rSCAN gives O4PbZr (space group I-4m2, tetragonal) a V/N of 15.2 A^3/atom.
PET-OMat-S+D3(BJ) (machine-learned potential) predicts that SSiTe (space group Ima2, orthorhombic) has a V/N of 28.7 A^3/atom.
PET-OMat-S (machine-learned potential) predicts that beta-Ga2O3 (space group C2/m, monoclinic) (at 5 GPa) has a V/N of 10.7 A^3/atom. Measurements on Ga2O3 (C2/m) at ambient pressure find a volume of 10.44 Å³/atom (273 K, diffraction).
MS-B86bl predicts that Pd2PtV (space group P4/mmm, tetragonal) has a V/N of 14.4 A^3/atom.